Within DFT-LDA, a (001)-oriented surface of PdSn4 in #68 (9.8 Å film) is found to have a computed band gap of 0.0 eV.
A Sb_Zn center in CaZn2As2 in #164 (1 in 12) was studied in PET-OMat-S+D3(BJ) (machine-learned potential), where its substitution energy equals 2.5 eV.
Within DFT (PBEsol), a Cd_Al center in Sc2In2AlN5 in #160 (1 in 4) is found to have a substitution energy of 4.5 eV.
Within PBE+D3(BJ), a Sb_Te center in CdI2-type TiTe2 (1 in 18) is found to have a density of states within about 0.4 eV of the Fermi level of 0.505 states/eV per atom.
A (11-20)-oriented surface of AgScS2 in #160 (5.6 Å film) was studied in MACE-MPA-0 (machine-learned potential), where its surface energy equals 0.5 J/m2.
A Zr_Hf center in HfTi2NbN4 in #12 (16.7% Zr) was studied in DFT (r2SCAN), where its lattice constant a equals 10.21 Å, its lattice constant b equals 3.068 Å, its lattice constant c equals 5.389 Å, its mean distance from the doped site to its 6 nearest neighbours equals 2.234 Å and its change in volume per atom equals 0.140 %.
Within DFT (PBEsol), a sheet of Bi3SbSe3Te3 (remark: doubtful) is found to have an ionization energy of 5.7 eV.
Within DFT (PBEsol), Sc3AlN4 in P2/c is found to have a volume of 11 Å³/atom.
A freestanding sheet of ordered WSe1.75S0.25 in #160 (2 layers) was studied in DFT-LDA (remark: doubtful), where its electron affinity equals 3.8 eV.
Within DFT (PBE), a (100)-oriented surface of rutile RhO2 (8.9 Å film) is found to have a density of states within about 0.2 eV of the Fermi level of 0.861 states/eV per atom.
Within DFT (PBE), hexagonal Gd2O3 in P-3m1 is found to have a volume of 14 Å³/atom. Experimentally, Gd2O3 (Ia-3) has a volume of 15.70 Å³/atom (diffraction).
Within DFT-LDA, NiAg3 in #123 (remark: doubtful) is found to have a density of states within about 0.2 eV of the Fermi level of 0.544 states/eV per atom.
Within DFT (PBE), a (10-10)-oriented surface of TaNb2N3 in #189 (4.5 Å film) is found to have a surface energy of 2.5 J/m2.
A freestanding sheet of 3R-MoS2 (2 layers) was studied in DFT-LDA (remark: doubtful), where its electron affinity equals 4.4 eV. Experimentally, MoS2 (P63/mmc) has an electron affinity of 4 eV.
Within PBE+D3(BJ), a neutral Va_Te center (site 6 of 9) in BiSb5Te9 in #1 (30-atom cell, from the pure elements) is found to have a defect formation energy of 1.8 eV.
Within DFT (PBEsol), ordered Ge0.75Si0.25 in #166 is found to have a lattice constant a of 3.965 Å, a lattice constant c of 38.82 Å, a density of 4.637 g/cm³, a mean distance to the nearest neighbour of 2.420 Å and a shortest distance between two atoms other than H of 2.402 Å.